formula & symmetry & system & observed & functional & remark & result \\
\hline
anatase (titania) & - & +2.4% uniaxial strain along [001] & unstrained TiO2 (I41/amd): volume 11.35 Å³/atom (298 K, diffraction) & rev-vdW-DF2 & - & V/N 11.7 Å³/atom \\
VMoSSe₃ & P3m1, no. 156 & - & - & GGA-PBE & - & maximum local spin moment 1.251 μB \\
intermetallic MoRu & Pm3̄m, no. 221 & - & - & GGA-PBEsol & doubtful & total magnetic moment per atom 0.00 Bohr magnetons per atom \\
Sc₂TiAlO₆ (scandium titanium aluminum oxide) & P4/mmm, no. 123 & - & - & GGA-PBE & - & theoretical energy band gap 0.00 eV \\
Mn₂CoO₃ (manganese cobalt oxide) & Immm, no. 71 & -1.6% biaxial strain in the (001) plane & - & MACE-MPA-0 (machine-learned potential) & - & strain-induced change in total energy 4.755 meV per atom; average in-plane stress (tensile positive) -4.249 GPa \\
InGaAsSb & P3m1, no. 156 & on the lattice of InAlAsSb & - & PET-MAD-S 1.6 (machine-learned potential) & - & elastic stiffness coefficient c44 23.07 GPa; isotropic Poisson ratio (VRH) 0.263; polycrystalline longitudinal sound velocity 4.014 km/s; polycrystalline transverse sound velocity 2.277 km/s; Debye temperature from elastic constants 245.6 K \\
silicon dioxide (SiO₂) & Fd3̄m, no. 227 & at 3 GPa & SiO2 (Fd-3m) at ambient pressure: volume 15.04 Å³/atom (diffraction) & PET-OMat-S (machine-learned potential) & - & V/N 16.9 Å³/atom \\
CaSrHf2O6 & P4/mmm & - & - & PBE0@PBE & - & theoretical energy band gap 6.29 eV \\
ScGaO₃ (scandium gallium oxide) & Pm3̄m, no. 221 & - & - & optB88-vdW & - & E_f -2.32 eV/atom \\
B2 nickel monosilicide & Pm3̄m, no. 221 & - & NiSi (Pnma): highest zone-centre phonon 398 cm⁻¹ (film, Raman scattering at room temperature) & GGA-PBE & without LO-TO splitting & maximum zone-center phonon frequency (no LO-TO splitting) 224 cm⁻¹ \\
Zr₂Ti₄NbN₇ (zirconium titanium niobium nitride) & R3̄m, no. 166 & +1% biaxial strain in the (0001) plane & - & GGA-PBE & - & lattice parameter a 3.127 Å; unit-cell parameter c 52.67 Å; D_calc 6.309 g/cm³; mean nearest-neighbour distance 2.188 Å; minimum first-shell distance around Zr 2.251 Å; first-shell Zr bond distance (max.) 2.261 Å \\
HfVN₂ (hafnium vanadium nitride) & R3̄m, no. 166 & - & - & GGA-PBEsol & - & electronic density of states near the Fermi level (within about 0.2 eV) 0.462 states/eV per atom; mean carrier speed at the Fermi energy 4.473 10⁵ m/s \\